Calculated properties

Compound & Symmetry & Case & Functional & Remark & Result & lab value \\
\hline
BiCa$_{3}$ClBr$_{2}$ & P4/mmm, No. 123 & - & optB88-vdW & - & harmonic average of the effective mass of holes over crystal directions 0.301 mₑ & - \\
Al$_{6}$Cu$_{2}$CoIr & P3m1, No. 156 & - & MACE-MPA-0 (machine-learned potential) & without LO-TO splitting & highest optical phonon frequency at Γ 370 1/cm & - \\
GaHfB$_{4}$ & Immm, No. 71 & - & r2SCAN meta-GGA & - & mass density 8.237 g/cc; mean nearest-neighbour distance 1.997 angstrom; lattice parameter along the a axis 3.084 angstrom; cell parameter along the b axis 5.161 angstrom; lattice constant c 7.383 angstrom; ⟨d$_{NN}$⟩ (Hf site, 12-fold coordination) 2.535 angstrom & - \\
ZrVCN & P4mm, No. 99 & using the TiZrCN cell parameters & DFT-LDA & - & density of states within about 0.2 eV of the Fermi energy 0.566 states/eV per atom & - \\
Cd$_{6}$SSe$_{2}$Te$_{3}$ & Pm, No. 6 & - & r2SCAN meta-GGA & - & effective mass of electrons 0.10 mₑ & - \\
K$_{3}$SF & Pm$\bar{3}$m, No. 221 & - & PBEsol+D3(BJ) & - & effective mass of electrons 0.33 mₑ & - \\
Al$_{4}$CoSc$_{2}$Ge$_{2}$ & I4/mmm, No. 139 & - & r2SCAN meta-GGA & - & density of states within about 0.2 eV of the Fermi energy 0.238 states/eV per atom & - \\
NiS2 & R-3m & - & rVV10 & - & density of states within about 0.2 eV of the Fermi energy 0.518 states/eV per atom; ⟨v$_{F}$⟩ 3.183 10⁵ m/s & - \\
Au$_{12}$Mn$_{3}$Sc & P4/mmm, No. 123 & using the ScMn$_{3}$Pd$_{12}$ cell parameters & PBEsol+DMFT & - & highest long-lived on-site d-electron moment in the paramagnetic (PM) phase 3.689 μ_B; largest instantaneous d-shell magnetic moment 3.778 μ_B & - \\
Ga$_{3}$ZnAu$_{2}$ & Pn$\bar{3}$m, No. 224 & - & r2SCAN meta-GGA & - & mass density 9.979 g/cc; mean nearest-neighbour distance 2.624 angstrom; lattice parameter along the a axis 6.059 angstrom; ⟨d$_{NN}$⟩ (Ga site, 4-fold coordination) 2.624 angstrom & - \\
AgFe$_{8}$ & I4/mmm, No. 139 & ferromagnetic & DFT (PBEsol) & - & mean atomic volume 12 A^3/atom & - \\
HfZnLaAs$_{3}$ & P2$_{1}$/m, No. 11 & - & PET-MAD-S 1.6 (machine-learned potential) & - & B$_{0}$ 69 GPa & - \\
InHf$_{2}$N & P6$_{3}$/mmc, No. 194 & - & DFT-LDA & doubtful: it includes the strain energy of another functional's geometry & formation enthalpy -1.4 eV atom⁻¹ & - \\
Cs2CaMnF6 & P4/mmm & - & PBE+U & - & mean atomic volume 18 A^3/atom & - \\
Mn3IrRhS8 & Cm & at 4 GPa & HSEsol & - & highest spin magnetic moment among all atomic sites 4.425 μ_B & - \\
Zn$_{2}$Pb$_{2}$SSe$_{3}$ & R3m, No. 160 & - & HISS+SOC & - & calculated smallest valence-to-conduction band gap at the same k-point 1.592 eV & - \\
Cd4ZnO5 & R3m & - & r2SCAN meta-GGA & - & strong-absorption edge at α = 10 × 10⁴ cm⁻¹ 1.831 eV; optical reflectivity at a wavelength of 589 nm 13.73 %; refractive index at a wavelength of 589 nm 2.000; imaginary refractive index (589 nm) 0.522; refractive index at a wavelength of 193 nm 1.814; imaginary refractive index (193 nm) 0.574 & - \\
Al$_{3}$InSbAs$_{3}$ & P3m1, No. 156 & - & PET-OMat-S (machine-learned potential) & without LO-TO splitting & highest optical phonon frequency at Γ 352 1/cm & - \\
Ir$_{6}$NbTi$_{5}$ & Immm, No. 71 & - & PET-OMAD-S (machine-learned potential) & - & formation enthalpy -0.8 eV atom⁻¹ & - \\
C$_{7}$H$_{7}$ClO$_{4}$ & P$\bar{1}$, No. 2 & under 2 GPa & rVV10 & - & lowest Γ-point phonon frequency excluding acoustic modes (imaginary reported as negative) 51.98 1/cm & - \\
NdGaO3 & Pm-3m & - & r2SCAN meta-GGA & - & density of states within about 0.2 eV of the Fermi energy 1.512 states/eV per atom; near-E$_{F}$ spin polarization 99.94 %; highest spin magnetic moment among all atomic sites 2.732 μ_B & NdGaO3 (Pnma): ordered moment 1.1 μB (for Nd, powder neutron diffraction) \\
GaF3 & R-3c & - & GW (G₀W₀@PBEsol) & - & calculated band gap 9.0 eV & band gap 9.8 eV \\
Zn$_{2}$Mg$_{2}$PbSeTe$_{4}$ & Cm, No. 8 & - & GLLB-SC & - & calculated band gap 2.1 eV & - \\
TaCoAg & Cmcm & +1.6% uniaxial strain along [010] & r2SCAN meta-GGA & - & density of states within about 0.2 eV of the Fermi energy 0.563 states/eV per atom; E(ε) − E(0) 1.653 meV atom⁻¹; uniaxial stress (+ tensile, − compressive) 2.298 GPa & - \\